[DFT-PBE] Ni₄ErP₄ in I4/m: lattice constant a = 7.755 Å, lattice constant c = 4.057 Å
[DFT-PBE] CoMo₂ in Fm3̄m (remark: not the ground state): lattice constant a = 5.735 Å, density = 8.832 g/cm³, mean distance to the nearest neighbour = 2.483 Å
[DFT-PBEsol] PdTiSi₂ in Pmc2₁, (001) in-plane biaxial strain of -1.5%: lattice constant a = 3.675 Å, lattice constant b = 4.686 Å, lattice constant c = 6.664 Å, density = 6.090 g/cm³, mean distance to the nearest neighbour = 2.424 Å, shortest distance from Si to its first shell of neighbours = 2.418 Å
[rev-vdW-DF2] rock-salt GeSe in Fm-3m: lattice constant a = 5.639 Å, density = 5.615 g/cm³, mean distance to the nearest neighbour = 2.820 Å, shortest distance from Ge to another atom = 2.820 Å [measured: a = 5.73 Å (high-temperature cubic B1); GeSe (orthorhombic, Pnma): density = 5.529 g/cm³]
[DFT-PBE] CoCr₂P₃ in Pm: lattice constant a = 5.262 Å, lattice constant b = 3.104 Å, lattice constant c = 17.67 Å, β of the conventional cell = 90.20 °
[DFT-PBE] NiCo₂Fe₃ in P2/m, (100) in-plane biaxial strain of +2%: lattice constant a = 6.172 Å, lattice constant b = 2.885 Å, lattice constant c = 8.224 Å, density = 8.100 g/cm³, mean distance to the nearest neighbour = 2.448 Å, shortest distance from Co to its first shell of neighbours = 2.430 Å
[DFT (r2SCAN)] In₃Te₂S in P3̄m1, (0001) in-plane biaxial strain of -1.5%: lattice constant a = 4.220 Å, lattice constant c = 10.62 Å, density = 6.404 g/cm³, mean distance to the nearest neighbour = 2.948 Å, shortest distance from S to its first shell of neighbours = 2.872 Å, longest distance from S to its first shell of neighbours = 2.872 Å
[DFT-PBEsol] Mg₂Na₄SeS₃ in Fmm2, under uniaxial strain of +4.5% in the [010] direction: lattice constant a = 8.722 Å, lattice constant b = 9.270 Å, lattice constant c = 12.73 Å, density = 2.037 g/cm³, mean distance to the nearest neighbour = 2.636 Å, shortest distance from Mg to its first shell of neighbours = 2.539 Å
[DFT-PBEsol] ZrHfSr₂O₆ in Fm3̄m: lattice constant a = 8.239 Å, density = 6.425 g/cm³, mean distance to the nearest neighbour = 2.230 Å, shortest distance from Sr to its first shell of neighbours = 2.913 Å, longest distance from Sr to its first shell of neighbours = 2.913 Å
[DFT (LDA)] LiBSe₂ in P3m1, (0001) in-plane biaxial strain of +3%: lattice constant a = 3.610 Å, lattice constant c = 6.382 Å, density = 4.049 g/cm³, mean distance to the nearest neighbour = 2.099 Å, shortest distance from Se to its first shell of neighbours = 1.897 Å, longest distance from Se to its first shell of neighbours = 2.263 Å
[PBE+D3(BJ)] ZnFeAsCl in Cm, (001) in-plane biaxial strain of -1.2%: lattice constant a = 14.62 Å, lattice constant b = 3.987 Å, lattice constant c = 6.820 Å, density = 4.371 g/cm³, mean distance to the nearest neighbour = 2.369 Å, shortest distance from Cl to its first shell of neighbours = 2.408 Å
[DFT-PBEsol] A15 Nb3Pt in Pm-3n: lattice constant a = 5.126 Å, density = 11.69 g/cm³, mean distance to the nearest neighbour = 2.638 Å [measured: a = 5.155 Å, density = 11.5 g/cm³]
[DFT (r2SCAN)] YBCO (YBa2Cu3O7), +1% biaxial strain in the (001) plane: lattice constant a = 3.849 Å, lattice constant b = 3.912 Å, lattice constant c = 11.54 Å, density = 6.365 g/cm³, mean distance to the nearest neighbour = 2.086 Å, shortest distance from O to its first shell of neighbours = 1.848 Å [measured: YBa2Cu3O7 (Pmmm): a = 3.82, b = 3.88, c = 11.662 Å (diffraction, on the paper's own axes); unstrained YBa2Cu3O7 (orthorhombic, Pmmm): density = 6.3 g/cm³ (ceramic, 298 K, theoretical full density, oxygen-deficient O7-y)]
[DFT-PBEsol] GeSi2C2Sn in Cm, -3% uniaxial strain along [001]: lattice constant a = 11.44 Å, lattice constant b = 3.486 Å, lattice constant c = 4.911 Å, density = 5.036 g/cm³, mean distance to the nearest neighbour = 2.013 Å, shortest distance from Si to its first shell of neighbours = 1.882 Å
[rev-vdW-DF2] MoWSe₄ in P6̄m2, (0001) in-plane biaxial strain of -3.6%: lattice constant a = 3.184 Å, lattice constant c = 13.29 Å, density = 8.480 g/cm³, mean distance to the nearest neighbour = 2.523 Å, shortest distance from Se to its first shell of neighbours = 2.518 Å, longest distance from Se to its first shell of neighbours = 2.527 Å
[DFT-PBEsol] Cu₂Ni₃Co₂ in Cm, under uniaxial strain of -1.6% in the [001] direction: lattice constant a = 8.231 Å, lattice constant b = 2.477 Å, lattice constant c = 7.308 Å, density = 9.425 g/cm³, mean distance to the nearest neighbour = 2.423 Å, shortest distance from Cu to its first shell of neighbours = 2.459 Å
[DFT-PBEsol] Li4Fe4As3Bi in P4mm, -0.8% uniaxial strain along [001]: lattice constant a = 5.410 Å, lattice constant c = 6.170 Å, density = 6.298 g/cm³, mean distance to the nearest neighbour = 2.474 Å, shortest distance from Bi to its first shell of neighbours = 2.567 Å, longest distance from Bi to its first shell of neighbours = 2.743 Å
[DFT-PBEsol] Co₃Fe in Cmmm, under uniaxial strain of +1.5% in the [001] direction: lattice constant a = 4.963 Å, lattice constant b = 6.898 Å, lattice constant c = 2.518 Å, density = 8.963 g/cm³, mean distance to the nearest neighbour = 2.469 Å, shortest distance from Fe to its first shell of neighbours = 2.469 Å
[DFT-PBE] β-zirconium monosilicide in Cmcm, (010) in-plane biaxial strain of -2.25%: lattice constant a = 3.690 Å, lattice constant b = 10.05 Å, lattice constant c = 3.681 Å, density = 5.804 g/cm³, mean distance to the nearest neighbour = 2.558 Å, shortest distance from Zr to its first shell of neighbours = 2.696 Å [measured: ZrSi (Cmcm): a = 3.752, b = 9.9, c = 3.749 Å (powder, Debye-Scherrer X-ray diffraction, on the paper's own axes); unstrained ZrSi (phase not stated): density = 5.56 g/cm³ (X-ray)]
[DFT (LDA)] Fe₂BiScO₆ in R3, (0001) in-plane biaxial strain of -4.5%: lattice constant a = 4.997 Å
[DFT-PBEsol] AlGaIn₂S₆ in P6̄m2, pressure: 1 GPa: lattice constant a = 3.932 Å, lattice constant c = 15.24 Å, density = 4.221 g/cm³, mean distance to the nearest neighbour = 2.419 Å, shortest distance from S to its first shell of neighbours = 2.270 Å, longest distance from S to its first shell of neighbours = 2.645 Å
[DFT-PBEsol] SnGeSi2O8 in Cmmm, at 15 GPa: lattice constant a = 6.030 Å, lattice constant b = 6.162 Å, lattice constant c = 5.684 Å, density = 5.905 g/cm³, mean distance to the nearest neighbour = 1.793 Å, shortest distance from O to its first shell of neighbours = 1.739 Å
[DFT (LDA)] GaIn₇As₈ in Pm, (001) in-plane biaxial strain of -1.5%: lattice constant a = 7.219 Å, lattice constant b = 4.169 Å, lattice constant c = 14.16 Å, density = 5.823 g/cm³, mean distance to the nearest neighbour = 2.548 Å, shortest distance from In to its first shell of neighbours = 2.572 Å
[DFT-PBEsol] CoPtIr₂Si₄ in Pm: lattice constant a = 5.375 Å, lattice constant b = 3.350 Å, lattice constant c = 6.083 Å, density = 11.38 g/cm³, mean distance to the nearest neighbour = 2.355 Å, β of the conventional cell = 90.08 °